First-principles data

Crystal, Symmetry, System, Method, Computed E_gap [eV], experiment
GaAlIn2Se6, R3, -, PBE, 0.0, -
wurtzite SiGe, -, +3% biaxial strain in the (0001) plane, GFN1-xTB (tight binding), 0.3, "Si0.5Ge0.5 (alloy, amorphous): optical gap = 1.43 eV (film, hydrogenated a-Si,Ge:H, about 50 at.% Ge, magnetron sputtered, Tauc plot)"
MnI2, -, sheet, HSE06, 3.3, -
LiTaO3, Cmcm, -2% biaxial strain in the (100) plane, HSE06, 5.3, unstrained LiTaO3 (R3c): band gap = 4.5 eV (UV absorption edge)
IrRuSe4, P2/m, -, LAK, 0.0, -
Re3LaSi2, P6/mmm, +3% biaxial strain in the (0001) plane, PBEsol, 0.0, -
MoWS3Se, P3m1, -, PBE+D3(BJ), 0.8, -
ScInN2, P3m1, "-3% biaxial strain in the (0001) plane, other dimensions held", revPBE+D3(BJ)-ATM, 1.7, -
zirconium triselenide, P21/m, -0.75% uniaxial strain along [100], rev-vdW-DF2, 0.0, "unstrained ZrSe3 (ZrSe3 type, P21/m): optical gap = 1.25 eV"
Al2Ga2Sc3LuO12, R3, -, r2SCANh, 5.9, -
VCo2Si, Fm-3m, -, PBEsol, 0.0, -
Mo2CrTaN4, P-6m2, -0.75% uniaxial strain along [11-20], PBEsol, 0.0, -
TaWCSi, R3m, "+2% biaxial strain in the (0001) plane, other dimensions held", r2SCAN, 0.0, -
Al7Ir3MoW, P312, -, PBE, 0.0, -
2H delafossite copper indium oxide, -, -, HSE06, 1.7, -
Cu3BaO4, Cmmm, +2% biaxial strain in the (001) plane, LDA, 0.0, -
CsRbSnF6, P-3m1, P-3m1 order with 0% unlike pairs, LDA, 5.6, -
NbAlPb2O6, P4/mmm, -, HSE06@PBE, 2.3, -
FeSi-type ruthenium monosilicide, P213, -, PBE, 0.2, band gap = 0.26 eV (electrical transport)
calcium carbonate, Pnma, "+2% biaxial strain in the (010) plane, other dimensions held", r2SCAN, 5.3, -
manganese aluminum boride MAB phase, -, -, revPBE, 0.0, "band gap = 0 eV (metallic, no gap)"
Hf4ZrCN4, R3m, +1.2% uniaxial strain along [1-100], PBE, 0.0, -
alpha-tungsten trioxide, P4/nmm, -, RPBE, 0.6, "WO3 (phase not stated): band gap = 2.8 eV (indirect, approximate)"
K2Sn2Se5, C2/c, -, mBJ, 1.5, -